Computed values

Compound & Space group & System & Theory & Remark & Result & lab value \\
\hline
Ag$_{3}$Sn$_{2}$Si$_{3}$P$_{6}$ & #217 & temperature: 900, bands: hse06, carriers: holes, doping: 19 & strained cells' stresses (r2SCAN) & - & longitudinal modulus, as AMSET was given it 128 GPa & - \\
Pb$_{3}$Te$_{2}$Se & #164 & temperature: 900, bands: hse06, carriers: electrons, doping: 19 & AMSET without the carriers' screening of phonons (r2SCAN's bands fitted to HSE06's, with spin-orbit coupling) & - & mobility of electrons at 900 K by AMSET 158 cm²/(V s); mobility of electrons at 900 K by AMSET along the second-best axis 156 cm²/(V s); share of polar phonons in the pure crystal's scattering of electrons at 900 K 96 %; rate at which polar phonons scatter electrons in the pure crystal at 900 K 104.4 per ps; mobility with 10¹⁹ electrons per cm³ at 900 K by AMSET 147 cm²/(V s); conductivity with 10¹⁹ electrons per cm³ at 900 K by AMSET 290 S/cm & - \\
wolframite-type GaTaO$_{4}$ & - & - & G0W0 with spin-orbit coupling & - & computed band gap 5.59 eV & band gap 4.61 eV (powder, diffuse reflectance) \\
NaGaSnO$_{4}$ & #62 & - & r2SCAN & - & net magnetic moment 0.00 μB per atom & - \\
Sm7Mn9O28 & Pm & temperature: 300 & Boltzmann equation in r2SCAN+U & without scattering by spins & mean lattice thermal conductivity in r2SCAN+U at 300 K 1.85 W/(m K); lattice thermal conductivity in its worst direction at 300 K by the Boltzmann equation in r2SCAN+U 1.72 W/(m K); ratio of the best direction's lattice thermal conductivity to the worst's at 300 K by the Boltzmann equation in r2SCAN+U 1.18 & - \\
TiW$_{7}$ & #123 & - & Eliashberg theory (on r2SCAN's linear response, with PBEsol's spin-orbit correction) & - & Sommerfeld coefficient γ in r2SCAN, with any correction for spin-orbit coupling 7.45 mJ/(mol K²); superconducting temperature by anisotropic Eliashberg theory in r2SCAN, with any correction for spin-orbit coupling 0.0 K; electron-phonon coupling λ 0.17; superconducting temperature by isotropic Eliashberg theory in r2SCAN, with any correction for spin-orbit coupling 0.0 K; product of λ and the phonons' mean square energy in r2SCAN, with any correction for spin-orbit coupling 86 meV²; logarithmic mean energy of the phonons that couple 19.9 meV & - \\
CuZnS$_{2}$ & #122 & - & r2SCAN & - & width of the clear window above the lowest plasmon 0.18 eV; width of the hyperbolic range of photon energy 0.00 eV; chroma C* 29; lightness L* 30; redness a* 28; yellowness b* -6 & - \\
Zn3H2I4 & Fdd2 & - & HSE06 & - & computed least direct gap 4.35 eV; computed band gap with spin-orbit coupling 4.17 eV; density 3.49 g/cm³; energy above competing phases 23 meV/atom & - \\